Computed values

Within r²SCAN, HfZr2Cu [Cmcm] is found to have a volume of 20.1 Å³/atom.

monoclinic YCI [C2/m] was studied in optB86b-vdW, where its volume equals 24.4 Å³/atom. When it is measured, the volume is 24.03 Å³/atom (diffraction).

Within HSE06, CaSn(BO3)2 [R-3] is found to have a volume of 11.0 Å³/atom. In experiments on it, the volume is 10.96 Å³/atom (diffraction).

Within r²SCAN+rVV10, orthorhombic CuGaTeS [I2₁2₁2₁] is found to have a volume of 22.4 Å³/atom.

orthorhombic Bi₄Se₃S₃ [Pmc2₁] was studied in r²SCAN+rVV10, where its volume equals 26.6 Å³/atom.

tetragonal AgZn₂InS₄ [I4̄] was studied in r²SCAN, where its volume equals 21.9 Å³/atom.

Within r²SCAN+rVV10, monoclinic Mg₂ZnS₃ [Cc] is found to have a volume of 21.4 Å³/atom.

Within r²SCAN, DyFe2Co2B [Cmm2] is found to have a volume of 12.8 Å³/atom.

cubic Tm₃InC [Pm3̄m] was studied in r²SCAN, where its volume equals 22.3 Å³/atom.

Within r²SCAN, cubic Zr₆AgIn [Pm3̄] is found to have a volume of 21.8 Å³/atom.

Within r²SCAN+rVV10, tetragonal BeIn₂Te₄ [I4̄] is found to have a volume of 31.6 Å³/atom.

Within r²SCAN+U, CuMg30MnO32 [P4/mmm] is found to have a volume of 9.4 Å³/atom.

Within HSE06+D3, orthorhombic Zn₂GaO₂N [Cmc2₁] is found to have a volume of 11.5 Å³/atom.

Within r²SCAN, cubic perovskite SrSiO₃ is found to have a volume of 9.8 Å³/atom. Experiment gives SrSiO3 (C2/c) a volume of 14.87 Å³/atom (293 K, diffraction).

Within HSE06, tetragonal BaCaTi₂O₆ [I4mm] is found to have a volume of 12.5 Å³/atom.

Within optB86b-vdW, rhombohedral AgBiTe₂ [R3̄m] is found to have a volume of 29.1 Å³/atom. Experiment gives AgBiTe2 (P-3m1) a volume of 29.89 Å³/atom (diffraction).